Computed values

DFT-HSE06 gives BaSn2O3 in C2/c an energy of formation of -1.85 eV per atom. DFT-r2SCAN gives Rh4NiPt5 in P3m1 an energy of formation of 0.03 eV per atom. DFT-PBEsol gives V2RhPd in P4/mmm an energy of formation of -0.31 eV per atom. RPA@r2SCAN gives Fe2AlS2 in I4/mmm an energy of formation of -0.18 eV per atom. r2SCAN+rVV10 predicts that Ta2ReS4Se2 in P3m1 (remark: doubtful: it includes the strain energy of another functional's geometry) has an energy of formation of -0.90 eV per atom. RPA@r2SCAN predicts that B4NP2Sb in P3m1 has an energy of formation of 0.10 eV per atom. SOGGA gives CuZnTe2 in P3m1 an energy of formation of -0.12 eV per atom. WC gives CaLaCuSSe2 in Cmcm an energy of formation of -1.65 eV per atom. AM05 gives SrPtGe in P213 an energy of formation of -0.85 eV per atom. DFT-r2SCAN gives PtNiAg2Al6 in Amm2 an energy of formation of -0.28 eV per atom. vdW-DF2 gives AgRu in P4/mmm an energy of formation of 0.59 eV per atom. DFT-r2SCAN gives MgNbCu2 in Fm-3m an energy of formation of 0.09 eV per atom. DFT-HSE06 predicts that Ga2AlAs2Sb in P3m1 has an energy of formation of -0.39 eV per atom. DFT-PBEsol gives PbMgAsO4F in C2/c an energy of formation of -1.95 eV per atom. rVV10 gives C18H12N2Se2 in P-1 an energy of formation of -0.02 eV per atom. Experiment gives ScSb (Fm-3m) a formation enthalpy of -224 kJ/mol (298 K, direct synthesis calorimetry). optB86b-vdW predicts that ScSb in P4/mmm has an energy of formation of -0.65 eV per atom. DFT-HSE06 predicts that Ta3Pt2Ni in P21/m has an energy of formation of -0.50 eV per atom. DFT-PBEsol predicts that Ta2PtSiGe in I4/m has an energy of formation of -0.41 eV per atom. DFT (LDA) predicts that C3H5As3O8 in Cmc21 (remark: doubtful: it includes the strain energy of another functional's geometry) has an energy of formation of -0.66 eV per atom. PET-OMat-S+D3(BJ) (machine-learned potential) gives MgZnHg4Te6 in Cm an energy of formation of -0.25 eV per atom. AM05 gives half-Heusler HfPtPb in F-43m an energy of formation of -0.59 eV per atom. DFT-r2SCAN gives CaCoGa6 in P4/mmm an energy of formation of -0.32 eV per atom. DFT-r2SCAN predicts that ScTiRuIn in P4mm has an energy of formation of -0.58 eV per atom. DFT (LDA) predicts that Sc4PSe3 in I4/mmm (remark: doubtful: it includes the strain energy of another functional's geometry) has an energy of formation of -1.72 eV per atom. MACE-MPA-0 (machine-learned potential) predicts that Y3Pd2Al7 in R-3m has an energy of formation of -0.71 eV per atom. DFT-r2SCAN gives RbSiTe2 in I4/mcm an energy of formation of -0.47 eV per atom. rev-vdW-DF2 gives YPt2B2C in I4/mmm (remark: doubtful: it includes the strain energy of another functional's geometry) an energy of formation of -0.65 eV per atom. SevenNet-l3i5 (machine-learned potential) predicts that GaIn3N3As in P3m1 has an energy of formation of 0.08 eV per atom. DFT-HSE06 gives BiSO in I4/mmm (remark: doubtful: it includes the strain energy of another functional's geometry) an energy of formation of -0.76 eV per atom. PET-OMat-S (machine-learned potential) predicts that MoRu5CoAl5 in I-4m2 has an energy of formation of -0.57 eV per atom. WC gives TaTiW2Co8 in P3m1 (remark: doubtful: it includes the strain energy of another functional's geometry) an energy of formation of -0.13 eV per atom. PBE+U predicts that CuPdFeF6 in P42nm has an energy of formation of -1.93 eV per atom.